Compound; Symmetry; Method; Enthalpy of formation [eV per atom]; measured
hexagonal Hf2 Ir1 Mn3; P63/mmc, No. 194; r²SCAN; -0.5; -
Hf2O; P-31m; r²SCAN; -1.9; -
orthorhombic La2 S5 Zr1; Pnma, No. 62; r²SCAN; -2.3; -
monoclinic Al4 Ge1 O8; C2/m, No. 12; HSE; -2.8; -
tetragonal C2 Ru1 U2; I4/mmm, No. 139; r²SCAN; -0.3; -
tetragonal In2 S8 Zn5; I-4m2, No. 119; r²SCAN; -0.9; -
pyrochlore-type La2Zr2O7; -; HSEsol; -3.7; formation enthalpy = -4102 kJ/mol (powder, 298 K, high-temperature oxide melt drop solution calorimetry)
K5AgI4; I4/mmm; r²SCAN+rVV10; -1.3; -
tetragonal Ag4 Zr3; I4/mmm, No. 139; r²SCAN; -0.1; -
Cd4GeSe6; Cc; r²SCAN; -0.6; -
cubic Cd2 O1 Zr3; P4132, No. 213; r²SCAN+rVV10; -1.1; -
matlockite (PbClF); P4/nmm, No. 129; r²SCAN; -2.0; formation enthalpy = -534.7 kJ/mol, or -1.847 eV/atom (298 K)